Simulation summary

Within GGA-PBEsol, rhombohedral MgMnSn2O6 [R3] is found to have a theoretical E_gap of 0.00 eV.
Within HSE, monoclinic Ga2Se3 (+1% uniaxial strain along [010]) is found to have a theoretical E_gap of 2.13 eV. In experiments on unstrained Ga2Se3 (β, Cc), the band gap is 2.04 eV (77 K, indirect, electroabsorption).
monoclinic CoPdNi4 [C2/m] (-3% uniaxial strain along [100]) was studied in GGA-PBEsol, where its theoretical E_gap equals 0.00 eV.
orthorhombic Sr2CuO3 [Immm] (+1.5% biaxial strain in the (100) plane) was studied in BLYP, where its theoretical E_gap equals 0.00 eV. In the lab, unstrained Sr2CuO3 (Immm) shows an optical gap of 1.5 eV (roughly, the absorption edge, at an unstated temperature).